DFT results

We ran SevenNet-0 (machine-learned potential) on CdRb2F2Br2 in I4/mmm and found that its E_form is -2.02 eV/atom.
When Rh3Cu in I4/mmm is calculated with PET-OMAD-S (machine-learned potential), the softest optical mode frequency at q = 0 (negative if unstable) is 182.1 cm-1.
When SrZn in R-3m is calculated with LDA, the average DOS within approximately ±0.2 eV of the Fermi level is 0.867 states/eV per atom and the ⟨vF⟩ is 3.333 10⁵ m/s.
When ZnCd3SeTe3 in R3m ((10-10) biaxial strain, ε = -1.5%) is calculated with Stillinger-Weber (force field) (remark: without LO-TO splitting), the highest optical phonon frequency at Γ is 290 cm-1.
We ran GW (G₀W₀@r2SCAN) on Al2RuHf in F-43m (at the lattice parameters of TiRuAl2) and found that its computed energy gap is 0.29 eV.
When cubic Laves phase Cr2Ti is calculated with HSE, the volume is 13.0 Å³ per atom. When Cr2Ti (P63/mmc) is measured, the volume is 14.05 Å³/atom (diffraction).
When IrPS in Pmn21 is calculated with GGA-PBEsol, the E_form is -0.79 eV/atom.
When SnSiGe2 in Pmm2 (uniaxial strain ε = -2.4% along [100]) is calculated with GFN1-xTB (tight binding), the E_strain is 3.485 meV/atom and the uniaxial stress (tension positive) is -1.839 GPa.
When L21 GaCo2Hf is calculated with BEEF-vdW (remark: without LO-TO splitting), the highest optical phonon frequency at Γ is 210 cm-1.
When HfV2B6 in P6/mmm is calculated with HSE, the softest optical mode frequency at q = 0 (negative if unstable) is 244.0 cm-1.
When CaLiScIn in F-43m is calculated with optB86b-vdW, the computed energy gap is 0.00 eV.
We ran r²SCAN on AlScN2 in R3m (at a pressure of 3 GPa) and found that its ΔV/V is -1.697 %.
We ran GGA-PBEsol on Ti2CoPb in F-43m and found that its Debye temperature from elastic constants is 267.8 K.
When TiAgNaRb2S4 in C222 is calculated with DD-r2SCANH, the computed energy gap is 3.87 eV.
When ScRbTe2 in P-3m1 is calculated with LDA, the computed energy gap is 0.79 eV.
When Ag3Pd2La in P6/mmm is calculated with BLYP, the volume is 21.7 Å³ per atom.
We ran WC on GeTeSe in P3m1 and found that its average DOS within approximately ±0.4 eV of the Fermi level is 0.580 states/eV per atom.
We ran r²SCAN on VIr3 in P63/mmc and found that its E_form is -0.55 eV/atom.
When AlCaF6 in Fm-3m is calculated with LDA, the E_form is -3.40 eV/atom.
When Pd6In3Hf2Ga in Cmmm is calculated with SevenNet-0 (machine-learned potential), the E_form is -0.63 eV/atom.
We ran LDA on CdCuAgSiTe4 in I-4 (remark: doubtful: the gap is so narrow that the bands may be inverted) and found that its electron band mass is 0.04 m0.
When Fr2AsOCl5 in I4mm is calculated with GGA-PBEsol (remark: doubtful), the orientationally averaged effective hole mass (harmonic average) is 7.802 m0.
When PbSnBa2O6 in Fm-3m is calculated with GGA-PBEsol, the E_form is -2.02 eV/atom.
When Co2SbAsTe2 in P21 is calculated with PET-MAD-S 1.6 (machine-learned potential), the volume is 19.2 Å³ per atom.